Formula, Space group, System, Theory, Remark, Computed band gap [eV], measured
AlGaO3, #148, +3% biaxial strain in the (0001) plane, HSE06@PBE, -, 5.1, "AlGaO3 (alloy, R-3c): band gap 6.45 eV (film, XPS energy-loss onset)"
CaMgSi, Pnma, +2.4% uniaxial strain along [001], PBE, -, 0.0, unstrained CaMgSi (Pnma): band gap 0.26 eV (photoemission)
1T-HfSe2, -, -4.5% biaxial strain in the (0001) plane, HSE03, "doubtful: the step to a band edge, which was taken from another method's bands, may not hold here", 0.0, unstrained HfSe2 (P-3m1): band gap 1.1 eV
MgSiN2, R3m, "+3% biaxial strain in the (0001) plane, other dimensions held", PBE, -, 1.1, "unstrained MgSiN2 (wurtzite-type superstructure, orthorhombic, Pna21): band gap 5.6 eV (powder, X-ray absorption and emission spectroscopy)"
Sc3BN4, #156, -, LDA, -, 2.2, -
ZrMoO5, #6, -, PBE0@PBE, -, 3.0, -
HfPtS4, #10, -, r²SCAN+rVV10, -, 0.9, -
ordered W0.5Mo0.5SeTe, #187, "-2.25% biaxial strain in the (0001) plane, other dimensions held", optB88-vdW, -, 0.3, -